DFT results

Task: estimate the HSE result for Ba4Sb2O (space group Pcca).
Answer: calculated bandgap energy 1.01 eV

Task: estimate the r²SCAN result for the (10-1) surface plane of Sn3ZnO7 (space group P2/m).
Answer: surface energy 1.14 J/m²

Q: What does RPBE give for the (0001) surface plane of Cu11IrNi14Co18 (space group R3m)?
A: The DFT-RPBE adsorption energy E_ads of C is 4.11 eV.

Q: What does r2SCAN for the defects, against the other code's G0W0 band edges give for Na8Bi7SbO24 (space group R3)?
A: The p-type pinning energy E_pin(p) − E_VBM(G₀W₀) is 2.45 eV and the n-type dopability limit EC − EF (EC from one-shot GW) is -1.25 eV.

Q: What does r²SCAN give for calcium nitride fluoride (space group I4_1/amd)?
A: The calculated lowest direct bandgap is 2.41 eV.

Task: estimate the a hydrogen-like model (on r2SCAN+rVV10's band mass) result for substitutional chlorine on the sulfur site in Lu2SeS2 (space group Immm) (remark: a hydrogen-like estimate).
Answer: depth of the deepest CTL from the closest band edge (HSE06 hybrid functional) 0.03 eV and Cl donor level below the conduction band minimum (HSE06) 0.03 eV

Q: What does r²SCAN give for the (100) surface plane of SnAl3MgN5 (space group P2_1)?
A: The ionization energy is 5.37 eV.

As measured, Pd (fcc, Fm-3m) has a bulk modulus of 180.8 GPa.
Task: estimate the GGA-PBEsol result for palladium (space group P-62m).
Answer: bulk modulus K 191 GPa

Task: estimate the r²SCAN result for Mg4Ba3Si4 (space group Immm).
Answer: average volume per atom 26.0 Å³/atom

Task: estimate the r2SCAN+rVV10 result for Al2Cu2Te3Se (space group Pmn2_1).
Answer: average volume per atom 25.5 Å³/atom

Task: estimate the HSE result for Pr2Ti3O9 (space group Pnma) (remark: 4f levels left out).
Answer: calculated bandgap energy 3.82 eV

Q: What does r²SCAN give for Ti2V4C5 (space group C2/m)?
A: The mass per unit volume is 5.35 g/cm3, the energy relative to competing phases is 3 meV per atom, the cohesive energy Ec is 6.78 eV per atom and the DOS at the Fermi level is 0.36 per eV per atom.

Q: What does r2SCAN+rVV10 give for Cd2Zn2S4HBr (space group P2_1/m)?
A: The calculated bandgap energy is 2.18 eV.

Q: What does r2SCAN+rVV10, for its lowest face give for KSc24Te27 (space group P-62m)?
A: The specific surface energy is 0.20 J/m² and the Φ is 2.57 eV.

Q: What does r²SCAN give for FeVB6 (space group Pmn2_1)?
A: The E_form is -0.33 eV per atom.

Q: What does r²SCAN give for InV4B4 (space group Immm)?
A: The mass per unit volume is 6.28 g/cm3, the cohesive energy Ec is 5.84 eV per atom and the DOS at the Fermi level is 0.385 per eV per atom.

Task: estimate the G0W0@r2SCAN (with r2SCAN's spin-orbit coupling added) result for HgBa2Te2 (space group P4/nmm).
Answer: minimum vertical band gap from one-shot GW with spin-orbit coupling 2.09 eV and calculated direct QP gap minus fundamental QP gap (G_0W_0, SOC included) 0.34 eV

Q: What does HSE give for InLaSrS4 (space group P2_1)?
A: The calculated bandgap energy is 2.90 eV.

Task: estimate the r²SCAN result for SrAl2C2 (space group P-3m1).
Answer: E_form -0.22 eV per atom

Q: What does r²SCAN give for Yb4Os7Ge6 (space group Im-3m)?
A: The shear modulus is 96 GPa and the Young's modulus of elasticity is 244 GPa.

When CuTi2S4 (Fd-3m) is measured, the volume is 17.89 Å³/atom (293 K, diffraction).
Task: estimate the r²SCAN result for thiospinel CuTi2S4 (space group Fd-3m).
Answer: average volume per atom 17.8 Å³/atom

Task: estimate the r²SCAN result for the (100) surface plane of Al3Be2Zn2Li3S10 (space group Pna2_1).
Answer: surface energy 0.49 J/m²

Task: estimate the r²SCAN result for Ga10Ni17Ba3 (space group P-3m1).
Answer: bulk modulus K 104 GPa

Task: estimate the r²SCAN result for the (001) surface plane of MgTe2O5 (space group Pbcn).
Answer: surface energy 0.38 J/m²

Q: What does GW (G0W0@r2SCAN) give for YTlTeSe (space group R3m) (start: r²SCAN)?
A: The calculated bandgap energy is 1.86 eV.

Q: What does LDA give for Au2MoW2Si5 (space group Pmmn) (compare: mixture)?
A: The V_LDA is 14.07 Å³/atom and the formation energy in the local density approximation is -0.338 eV per atom.

Q: What does HSE give for W4Mg2CuLuO16 (space group P2/c)?
A: The calculated band gap with SOC is 2.38 eV, the mass per unit volume is 7.64 g/cm3 and the energy relative to competing phases is 30 meV per atom.

Q: What does r2SCAN+U give for rhombohedral bismuth ferrite (space group R3c)?
A: The shear modulus is 45 GPa and the Young's modulus of elasticity is 118 GPa.

Q: What does r²SCAN give for OsTl2O5 (space group P2_1/c)?
A: The shear modulus is 10 GPa and the Young's modulus of elasticity is 25 GPa.

Q: What does r²SCAN give for TaO2I (space group Cmcm)?
A: The shear modulus is 33 GPa and the Young's modulus of elasticity is 81 GPa.

Task: estimate the r²SCAN result for Tc3Ge5 (space group Pnna).
Answer: mass per unit volume 8.94 g/cm3, energy relative to competing phases 12 meV per atom, cohesive energy Ec 4.98 eV per atom and DOS at the Fermi level 0.40 per eV per atom

Task: estimate the r2SCAN+rVV10 result for Al2GeSe4 (space group R-3m).
Answer: mass per unit volume 4.26 g/cm3, energy relative to competing phases 83 meV per atom and cohesive energy Ec 3.89 eV per atom